First-principles data

formula; symmetry; system; theory; cell volume per atom [Å3/atom]; measured
Sn₂OF₂; #12; -; HSE; 20.2; volume 18.87 Å³/atom (diffraction)
CsLiZn₂Te₃ (cesium lithium zinc telluride); #131; -; r2SCAN+rVV10; 31.3; -
Cu₂H (copper hydride); #164; -; r2SCAN+rVV10; 8.4; -
Nb₈V intermetallic; #139; -; r²SCAN; 17.6; -
wilkmanite (trinickel tetraselenide); #12; -; r²SCAN; 17.0; volume 16.79 Å³/atom (diffraction)
Mg₆Nb₂Cd intermetallic; #129; ISPIN = 1; r2SCAN+rVV10; 21.1; -
TaMo₂S₆ (tantalum molybdenum sulfide); #193; -; r²SCAN; 19.2; -
Mg7CrS8; I4/mmm; -; r²SCAN; 17.5; -
cubic nickel diphosphide; -; -; r²SCAN; 13.4; NiP2 (C2/c): volume 14.59 Å³/atom (diffraction)
CaPt₂O₄ (calcium platinum oxide); #131; -; GGA-PBEsol; 13.0; -
Fe₃Ag₃Zn₂ intermetallic; #123; -; r²SCAN; 14.3; -
NdNiSb₂ (neodymium nickel antimonide); #129; -; r²SCAN; 23.6; -
ReOs₆Ir intermetallic; #25; -; r²SCAN; 14.1; -
IrPSe; #198; -; r2SCAN+rVV10; 16.4; -
Cs₂Cu₂In₂Te₅ (cesium copper indium telluride); #82; -; r2SCAN+rVV10; 35.9; -
Ge₃As₂Te₆; #160; -; rev-vdW-DF2; 27.8; -
PdPtSe2; Pmmm; -; r2SCAN+rVV10; 21.4; -
Ba₃Y₂Cu₂PtO₁₀; #12; -; r2SCAN+U; 14.4; volume 14.38 Å³/atom (diffraction)
MgZn2O3; Immm; -; r²SCAN; 9.6; -
AuBe₂ intermetallic; #227; -; r²SCAN; 10.9; -
Ti₂O₂N; #12; -; GGA-PBEsol; 10.4; -
chalcopyrite ZnSiSb₂; -; -; r²SCAN; 27.5; -
MgZr₂N₃ (magnesium zirconium nitride); #12; -; r²SCAN; 11.6; -
Ti₃Ru₃As₂P; #174; -; r2SCAN+rVV10; 14.4; -
Ti₄Ni₄Zn₂Ge₅ (titanium nickel zinc germanide); #82; -; HSE; 15.2; -
nickel(II) sulfate; #63; -; r²SCAN; 10.6; volume 10.68 Å³/atom (diffraction)
HgAs₂ (mercury arsenide); #98; -; r²SCAN; 26.0; -
Sc₇Ti₄N₁₂ (scandium titanium nitride); #1; -; r²SCAN; 11.0; -
delafossite CuRhO2; R-3m; -; HSE; 11.7; volume 11.71 Å³/atom (diffraction)
MgSb2; I4122; -; r2SCANh; 31.1; -
YCuZn2Te4; R3m; -; r2SCAN+rVV10; 27.9; -
Mn₅GeO₁₂; #65; -; r²SCAN; 9.2; -